{"formula": "rhombohedral YThN2", "sg": "R-3m", "xc": "r²SCAN", "K0 [GPa]": 171}
{"formula": "cubic RbPt4Sn12", "sg": "Im-3", "xc": "Eliashberg theory (on r²SCAN's linear response, with PBEsol's spin-orbit correction)", "linear specific heat coefficient γel (r2SCAN, incl. any SOC correction) [mJ/(mol K²)]": 22.18, "anisotropic Eliashberg Tc (r2SCAN, with any spin-orbit correction) [K]": 0.5, "electron-phonon coupling constant": 0.49, "superconducting critical temperature Tc from the isotropic Eliashberg equations [K]": 0.5, "r2SCAN London penetration depth λL in the clean limit, including any SOC correction [nm]": 91, "coherence length ξ of the defect-free superconductor from r2SCAN, with any correction for spin-orbit interaction [nm]": 731}
{"formula": "triclinic Gd3CuO6", "sg": "P-1", "xc": "r²SCAN", "K0 [GPa]": 141}
{"formula": "orthorhombic YNiO3 perovskite", "xc": "r²SCAN", "largest atom-resolved magnetic moment [Bohr magnetons]": 1.32, "energetic preference for ferromagnetism over the lowest-lying alternative ordering [meV per magnetic atom]": 11, "expt.": "YNiO3 (monoclinic distorted perovskite, insulating state, P21/c): ordered moment = 1.4 μB (powder, for Ni)"}
{"formula": "Hf4RhHg", "sg": "P4/mmm", "case": "(103) surface", "xc": "PBEsol", "work function [eV]": 4.2}
{"formula": "rhombohedral KSmS2", "sg": "R-3m", "xc": "BSE on r²SCAN", "linear dichroism in S K-edge XAS [Mb]": 0.06, "energy of the first S K-edge peak below the conduction band minimum (BSE) [eV]": -2.5}
{"formula": "hexagonal Y5Co19P12 (0001) surface", "sg": "P-62m", "xc": "r²SCAN", "surface energy σ [J m-2]": 1.9}
{"formula": "tetragonal Cu2CdSiSe4", "sg": "I-42m", "case": "temperature: 600, bands: hse06, carriers: electrons, doping: 19", "xc": "phonons at Γ and the response to a field (r²SCAN+rVV10)", "total (electronic + ionic) dielectric constant passed to AMSET": 11.0, "polar phonon effective energy ħω_eff [meV]": 22}
{"formula": "tetragonal Ti3WC4", "sg": "I4/mmm", "xc": "r²SCAN", "K0 [GPa]": 301}
{"formula": "tetragonal Ga2SnTe", "sg": "I-42d", "xc": "Boltzmann equation in r²SCAN+rVV10", "ratio of coherence conductivity κc to total lattice thermal conductivity κL at room temperature (BTE with the r2SCAN functional) [%]": 1.59, "lattice thermal conductivity anisotropy ratio κ_max/κ_min at room temperature (BTE, r2SCAN)": 1.15, "lattice thermal conductivity along the least conductive direction at room temperature (BTE, r2SCAN) [W/mK]": 8.48, "r2SCAN Boltzmann-equation mean phonon linewidth relative to frequency at room temperature [%]": 1.20, "Tr(κL)/3 at room temperature from DFT (r2SCAN) and the Boltzmann transport equation [W/mK]": 9.33, "r²SCAN+rVV10 κl,avg at room temperature and grain size d = 20 nm [W/mK]": 2.15}
{"formula": "orthorhombic C4N6", "sg": "Cmce", "xc": "r²SCAN", "shear modulus G [GPa]": 4, "tensile modulus [GPa]": 9}
{"formula": "alpha-BeSO4", "xc": "r²SCAN+rVV10", "formation enthalpy [eV per atom]": -2.0, "expt.": "formation enthalpy = -281 kcal/mol (298 K)"}